Simulation summary

Ge2SbGaTe5 (P3m1), ordered P3m1 structure with 40% unlike-atom pairs / DFT (LDA) / DOS near EF (about ±0.4 eV): 0.332 states/eV per atom / total energy with respect to the P3m1 configuration with 20% unlike-atom pairs: 3.064 meV atom⁻¹
InAlO3 (R3c), biaxial ε∥ = +0.5%, (10-10) plane / SevenNet-0 (machine-learned potential) / mean atomic volume: 10.6 Å3/atom
alpha-cristobalite SiO2 / DFT-r2SCAN / E_form: -3.01 eV/atom; vs observed: formation enthalpy -216.9 kcal/mol (α-cristobalite, 298 K)
Zr3AlN (Cmcm) / LAK / mean atomic volume: 18.0 Å3/atom
HfSiC2 (P3m1), biaxial ε∥ = -3%, (0001) plane / DFT-PBE / average electron effective mass: 0.99 mₑ
TiSi2C3 (I-4m2), +2% biaxial strain in the (001) plane / GW (G0W0@PBE) / calculated Eg (direct): 1.344 eV
zinc-blende CdTe (F-43m) / DFT-PBE / arithmetic mean of the Voigt and Reuss shear moduli: 13.81 GPa / aggregate Young's modulus Y (VRH): 36.73 GPa / elastic stiffness constant C11: 47.14 GPa / elastic stiffness constant C12: 30.24 GPa / elastic stiffness constant C44: 19.21 GPa; vs observed: shear modulus 14.2 GPa, Young's modulus 37 GPa (zincblende), C11 53.8 GPa (zinc blende, 298 K), C12 36.9 GPa (300 K), C44 19.9 GPa (cubic, single crystal)
defect chalcopyrite ZnGa2S4, under uniaxial strain of +1% in the [100] direction, other dimensions fixed / DFT-PBEsol / calculated bandgap: 2.32 eV
rock-salt AlN, cell parameters taken from TiN / MACE-MPA-0 (machine-learned potential) / arithmetic mean of the Voigt and Reuss shear moduli: 122.9 GPa / aggregate Young's modulus Y (VRH): 285.1 GPa / elastic stiffness constant C11: 202.2 GPa / elastic stiffness constant C12: 108.7 GPa / elastic stiffness constant C44: 229.3 GPa; vs observed: unstrained AlN (P63mc): shear modulus 130 GPa, Young's modulus 340 GPa (98% AlN ceramic)
V2PbGe (Pmmm) / DFT-PBEsol / calculated density: 9.566 g/cm³ / mean nearest-neighbour (NN) spacing: 2.663 Å / cell length a: 3.442 Å / cell length b: 4.064 Å / c-axis lattice parameter: 4.737 Å / ⟨d⟩ from the Pb site to its 12 NNs: 2.904 Å
InGa2AlSb4 (R3m) / DFT-r2SCAN / E_form: -0.22 eV/atom
Ta3W2C5 (C2/m) / DFT-PBE / DOS near EF (about ±0.2 eV): 0.375 states/eV per atom
BaVO2S (Pmm2), uniaxially strained by +2.25% along [010] / DFT-PBEsol / magnetic moment: 0.17 μ_B/atom
Sc2O2Se (I4/mmm), at a pressure of 15 GPa / rev-vdW-DF2 / hole effective mass (harmonic mean over directions): 0.457 mₑ
Li2AgGe (Fm-3m) / DFT-PBEsol / DOS near EF (about ±0.2 eV): 0.293 states/eV per atom / average band velocity magnitude at EF: 10.09 10⁵ m/s / arithmetic mean of the Voigt and Reuss shear moduli: 18.18 GPa / aggregate Young's modulus Y (VRH): 48.94 GPa / elastic stiffness constant C11: 55.18 GPa / elastic stiffness constant C12: 51.92 GPa
BaSr2Zr3O9 (P-3m1), on the lattice of BaSr2Ti3O9 / DFT-PBEsol / mean nearest-neighbour (NN) spacing: 2.112 Å / ⟨d⟩ from the Zr site to its 6 NNs: 1.959 Å
Pt4NiSi5 (P3m1) / DFT-PBE / mean atomic volume: 16.0 Å3/atom
SrSbSe3 (R-3) / PBE+D3(BJ) / calculated density: 4.696 g/cm³ / mean nearest-neighbour (NN) spacing: 2.637 Å / cell length a: 7.185 Å / c-axis lattice parameter: 21.18 Å / ⟨d⟩ from the Sr site to its 6 NNs: 3.155 Å
NbSe2, nanosheet / DFT (LDA) (remark: without LO-TO splitting) / highest optical phonon frequency at Γ: 298 cm^-1
HfTaAl3C4 (P-6m2), uniaxially strained by -0.8% along [1-100] / DFT-PBEsol / mean atomic volume: 11.3 Å3/atom
rock-salt YBi (Fm-3m) / DFT-r2SCAN / mean atomic volume: 31.7 Å3/atom
Nb2TiVSe8 (C2/m), (001)-plane biaxial strain: +1.5%, cell clamped out of plane / DFT-r2SCAN / DOS near EF (about ±0.4 eV): 0.444 states/eV per atom / spin polarisation near the Fermi level: 56.23 % / largest on-site spin moment: 1.872 μB
LaIn3 (Pm-3m) / DFT-PBEsol / lowest Γ-point phonon frequency excluding acoustic modes (imaginary reported as negative): 74.71 cm^-1
hcp La / DFT-PBE / DOS near EF (about ±0.2 eV): 1.852 states/eV per atom / average band velocity magnitude at EF: 3.127 10⁵ m/s
In5PAs4 (I-4), under uniaxial strain of -3% in the [100] direction, other dimensions fixed / SCAN / calculated Eg (direct): 0.335 eV
BaHfTi2O7 (Imma) / DFT-PBEsol / E_form: -3.16 eV/atom
Al4Ga3P5As2 (R3m) / PET-OMAD-S (machine-learned potential) / arithmetic mean of the Voigt and Reuss shear moduli: 41.90 GPa / aggregate Young's modulus Y (VRH): 106.4 GPa / elastic stiffness constant C11: 141.5 GPa / elastic stiffness constant C12: 49.72 GPa / elastic stiffness constant C13: 39.88 GPa / elastic stiffness constant C33: 150.6 GPa
Eu2CrMnAs4 (Imm2) / PET-OMat-S (machine-learned potential) / E_form: -0.68 eV/atom
NbReS4 (P-6m2) / PBE+D3(BJ) / calculated density: 6.354 g/cm³ / mean nearest-neighbour (NN) spacing: 2.425 Å / cell length a: 3.256 Å / c-axis lattice parameter: 11.60 Å / ⟨d⟩ from the Nb site to its 6 NNs: 2.455 Å
Al / DFT-r2SCAN / elastic stiffness constant C44: 50.14 GPa / Poisson's ratio (Voigt–Reuss–Hill average): 0.289 / vL (polycrystal): 7.385 km/s / transverse wave speed cT in a polycrystalline solid: 4.024 km/s / Debye temperature ΘD from the average sound velocity: 531.8 K; vs observed: C44 28.5 GPa (fcc), Poisson's ratio 0.34 (face-centered cubic), longitudinal speed of sound 6.42 km/s (polycrystal, 295 K), transverse speed of sound 3.08 km/s (293 K, isotropic solid), Debye temperature 395 K (from electrical resistivity)
SnSiO4 (Cmmm) / r²SCAN+D3(BJ) / static relative permittivity: 12.3
Ga7AlAs8 (Cm), biaxial ε∥ = +2%, (100) plane / DFT-PBE / energy relative to the unstrained structure: 8.109 meV atom⁻¹ / half-trace of the in-plane stress tensor (compression negative): 2.603 GPa